tetragonal BaBi2Mn2 in I4/mmm, #139, at a pressure of 0.5 GPa by HISS -> calculated electronic band gap 0.81 eV
monoclinic Al2O4Sr by r2SCAN+D3(BJ) -> calculated minimum direct energy gap 5.068 eV [experiment: optical gap 6.5 eV (onset of fundamental absorption in VUV spectra)]
tetragonal Al5PdTi in P4/mmm, #123 by HSE06 -> calculated electronic band gap 0.00 eV
trigonal Ca2Zn3 in P-3m1, #164 by PET-OMat-S (machine-learned potential) -> wavenumber of the lowest-lying optical phonon at the Brillouin zone centre (negative if imaginary) 69.83 cm⁻¹
tetragonal AlGe2In in P4/mmm, #123 by HSE06 (remark: doubtful: it includes the strain energy of another functional's geometry) -> formation energy 0.24 eV per atom
rhombohedral As2CdK4 in R-3m, #166, at a pressure of 4 GPa by r2SCAN -> me* 0.27 m_0
hexagonal AlCuNiTi in P-6m2, #187 by HSE06 -> calculated electronic band gap 0.00 eV
cubic Cr4HfNb in F-43m, #216, +1.5% (110) biaxial strain by r2SCAN (remark: without LO-TO splitting) -> highest phonon wavenumber at q = 0 (without LO–TO splitting) 376 cm⁻¹
HfZr2S3Se3 in P3m1 by HSE06+D3(BJ) (remark: without LO-TO splitting) -> highest phonon wavenumber at q = 0 (without LO–TO splitting) 348 cm⁻¹
hexagonal Ba2PbSiZn2 in P-6m2, #187, +2.25% shear, axes [1-100] and [11-20] by r2SCAN -> average nearest-neighbor distance ⟨dNN⟩ 2.917 Å, shortest Si nearest-neighbour distance 2.596 Å, distance from silicon to the furthest atom in its first coordination sphere 2.688 Å
tetragonal Cu2MgSiTe4 in I-42m, #121 by PET-OMat-S (machine-learned potential) (remark: without LO-TO splitting) -> highest phonon wavenumber at q = 0 (without LO–TO splitting) 347 cm⁻¹
orthorhombic Cu2PtTi in Cmcm, #63 by LAK (remark: doubtful: it includes the strain energy of another functional's geometry) -> formation energy -0.41 eV per atom